DFT results

Crystal & Symmetry & System & Method & Remark & Result & expt. \\
\hline
alpha-PbO2 & Pbcn & +1% uniaxial strain along [100], other dimensions held & DFT (PBEsol) & - & strain energy 0.802 meV per atom; uniaxial normal stress (compression negative) 1.859 GPa & - \\
RhAlCu6 & P4/mmm & - & hybrid DFT (HSE06) & doubtful & density of states N(E) averaged over approximately E_F ± 0.2 eV 0.203 states/eV per atom & - \\
triclinic MgGa2S3Se & No. 1 & - & hybrid DFT (HSE06) & - & incompressibility 40 GPa & - \\
Na2CuAsS4 & I-42m & - & HSEsol & doubtful: the cell is unstable against strain in DFT & single-crystal elastic constant C11 51.39 GPa; single-crystal elastic constant C12 38.73 GPa; single-crystal elastic constant C13 30.54 GPa; single-crystal elastic constant C33 78.49 GPa; single-crystal elastic constant C44 -3.91 GPa & - \\
rhombohedral NaIrSe2 & No. 166 & - & DFT-LDA & - & average volume per atom 19.7 Å³/atom & - \\
L12 TaRh3 & - & - & DFT (r2SCAN) & - & average volume per atom 14.4 Å³/atom & volume 14.38 Å³/atom (diffraction) \\
CdAl4As4Te & R3m & on the lattice of CdAl4P4Te & hybrid DFT (HSE06) & - & computed direct gap E_g,dir 1.961 eV & - \\
orthorhombic Co5Si & No. 65 & - & DFT (r2SCAN) & doubtful & formation enthalpy -0.11 eV atom⁻¹ & - \\
ZnAgCl3 & P-31m & - & DFT (PBEsol) & without LO-TO splitting & highest-frequency Γ mode without LO–TO splitting 270 cm^-1 & - \\
tetragonal Hf2AgCu & No. 99 & - & hybrid DFT (HSE06) & - & elastic Debye temperature θ_D 275.2 K & - \\
rhombohedral Pb3Ge2Se2Te3 & No. 160 & - & DD-r2SCANH & - & computed VBM–CBM gap 1.09 eV & - \\
monoclinic Sr2SiF8 & No. 12 & - & TM & doubtful & hole conductivity effective mass (directional harmonic mean) 2.705 mₑ & - \\
tetragonal LaNiZn & No. 129 & - & HISS & - & computed VBM–CBM gap 0.00 eV & - \\
tetragonal ordered Au2AgZn0.5Cd0.5 & No. 139 & - & DFT (r2SCAN) & - & density of states N(E) averaged over approximately E_F ± 0.4 eV 0.272 states/eV per atom; maximum zone-centre phonon frequency ω_max of the modelled cell 157.4 cm^-1 & - \\
Sr2SnPbSi & Pm & -2.4% biaxial strain in the (010) plane & SCAN+rVV10 & - & density of states N(E) averaged over approximately E_F ± 0.2 eV 0.322 states/eV per atom & - \\
trigonal Cs2CaMnBr6 & No. 164 & - & DFT (PBEsol) & - & single-crystal elastic constant C44 1.22 GPa; maximum local spin moment 4.462 Bohr magnetons; ν (Hill average) 0.328 & - \\
rhombohedral SrPbCl4 & No. 166 & 1 + 1 superlattice & PET-OMat-S (machine-learned potential) & - & formation enthalpy -2.01 eV atom⁻¹ & - \\
ilmenite nickel titanate & No. 148 & +3% uniaxial strain along [1-100] & rigid-ion Morse (force field) & not the ground state & lowest zone-center optical phonon frequency (negative if imaginary) 147.8 cm^-1 & - \\
hexagonal TiO3 & No. 194 & - & hybrid DFT (HSE06) & - & computed VBM–CBM gap 0.00 eV & - \\
orthorhombic Sn2GePb5 & No. 35 & +2% biaxial strain in the (001) plane & hybrid DFT (HSE06) & - & density of states N(E) averaged over approximately E_F ± 0.2 eV 0.152 states/eV per atom; strain energy 4.365 meV per atom; mean in-plane stress σ_∥ (positive = tensile) 0.901 GPa & - \\
hcp In & P63/mmc & - & DFT (r2SCAN) & - & average volume per atom 26.5 Å³/atom & In (I4/mmm): volume 26.14 Å³/atom (diffraction) \\
cubic Ba2ZrPdO6 & No. 225 & - & DFT (r2SCAN) & - & incompressibility 165 GPa & - \\
rhombohedral hafnium diselenide & No. 166 & at 0.5 GPa & r2SCAN+D3(BJ) & - & average volume per atom 25.3 Å³/atom & - \\
W3Mo5 & Im-3m & - & DFT (PBEsol) & - & electron-phonon mass enhancement parameter λ 0.368; electronic mean free path ℓ at 300 K 13.56 nm & - \\
trigonal ordered In0.5Al0.5P0.25Sb0.75 & No. 156 & on the lattice of In2Ga2PSb3 & r2SCAN+rVV10 & - & computed VBM–CBM gap 0.00 eV & - \\
monoclinic Pt5Zn & No. 12 & - & DFT (PBEsol) & - & formation enthalpy -0.22 eV atom⁻¹ & - \\
β-gallium(II) sulfide & - & +1% uniaxial strain along [11-20] & SevenNet-0+D3(BJ) (machine-learned potential) & - & strain energy 0.456 meV per atom; uniaxial normal stress (compression negative) 0.685 GPa & - \\
Sr2MnZnO2Te2 & Cm & - & r2SCANh & - & maximum local spin moment 3.955 Bohr magnetons & - \\
NbRu2Al & Fm-3m & +1.6% uniaxial strain along [001] & DFT (r2SCAN) & - & average volume per atom 14.7 Å³/atom & unstrained NbRu2Al (Fm-3m): volume 14.43 Å³/atom (diffraction) \\
tetragonal Cu3AlS4 & No. 121 & - & hybrid DFT (HSE06) & - & density of states N(E) averaged over approximately E_F ± 0.2 eV 0.589 states/eV per atom & - \\
trigonal actinium oxide & No. 164 & at 4 GPa & DFT (r2SCAN) & - & computed VBM–CBM gap 4.25 eV & - \\
trigonal nickel diselenide & No. 164 & - & PBEsol+DMFT & - & max. long-lived d moment (PM state) 0.074 Bohr magnetons; instantaneous d-shell moment (maximum over sites) 1.083 Bohr magnetons; quasiparticle mass renormalisation 1.151 & - \\